SnIrSe [P21/c] / r²SCAN / bulk modulus K 131 GPa
monoclinic LaO₉V₃ [No. 11] / r²SCAN / bulk modulus K 74 GPa
tetragonal Al₂Pd₅Y [No. 139] / r2SCAN+rVV10 / bulk modulus K 154 GPa
rhombohedral Al₅O₁₂Sc₃ [No. 148] / r²SCAN / bulk modulus K 223 GPa
CaV4O10 [P-1] / r2SCAN+U / bulk modulus K 57 GPa
quartz-type BPO4 [P3121] / r²SCAN / bulk modulus K 96 GPa [experimental value: BPO4 (I-4): bulk modulus 56 GPa (powder, high-pressure X-ray diffraction)]
orthorhombic Cd₂In₃Li₃ [No. 71] / r2SCAN+rVV10 / bulk modulus K 43 GPa
orthorhombic Fe₁₃Ga₃ [No. 38] / r²SCAN / bulk modulus K 155 GPa
trigonal ILaPt [No. 164] / r²SCAN / bulk modulus K 18 GPa
cubic Ni₇Si [No. 225] / r²SCAN / bulk modulus K 224 GPa
ScZr2In [I4/mmm] / r2SCAN+rVV10 / bulk modulus K 89 GPa
monoclinic C₂Fe₁₇Tb₂ [No. 12] / r²SCAN / bulk modulus K 148 GPa
orthorhombic CdIn₅Y₆ [No. 71] / r²SCAN / bulk modulus K 62 GPa
orthorhombic Ga₅Ni₂Y [No. 71] / r²SCAN / bulk modulus K 108 GPa
monoclinic Ba₂MgO₃ [No. 15] / r²SCAN / bulk modulus K 78 GPa
monoclinic copper(II) iodate (Cu(IO₃)₂) [No. 4] / r2SCAN+U+rVV10 / bulk modulus K 43 GPa
tetragonal Nb₅W₄ [No. 139] / r²SCAN / bulk modulus K 229 GPa
monoclinic Ag₂O₄SiZn [No. 7] / r2SCAN+rVV10 / bulk modulus K 115 GPa
CrPt5 [Cmmm] / r2SCAN+rVV10 / bulk modulus K 257 GPa
tetragonal BiLa₄Te₇ [No. 111] / r2SCAN+rVV10 / bulk modulus K 59 GPa
hexagonal Mn₃Ni₂O₈ [No. 186] / r2SCAN+U+rVV10 / bulk modulus K 176 GPa
hexagonal SbSc₂Te [No. 187] / r²SCAN / bulk modulus K 68 GPa
TiAsTe [Immm] / r²SCAN / bulk modulus K 87 GPa
tetragonal ordered ZnTe₀.₅S₀.₅ [No. 122] / r2SCAN+rVV10 / bulk modulus K 65 GPa
orthorhombic Au₈GeS₆ [No. 33] / r²SCAN / bulk modulus K 27 GPa
orthorhombic OsSiZr [No. 62] / r²SCAN / bulk modulus K 215 GPa
tetragonal Ag₄Al₈Ca [No. 139] / r²SCAN / bulk modulus K 90 GPa
tetragonal Hg₂Mg [No. 139] / r²SCAN / bulk modulus K 51 GPa
orthorhombic Ba₄Cd₃Na [No. 47] / r²SCAN / bulk modulus K 17 GPa
monoclinic Cu₂La₄O [No. 12] / r2SCAN+rVV10 / bulk modulus K 59 GPa
triclinic BaFeKNa₂O₁₈Si₄Ti₃ [No. 1] / r2SCAN+U / bulk modulus K 91 GPa
Li2Ni3Zn4 [P-3m1] / r²SCAN / bulk modulus K 100 GPa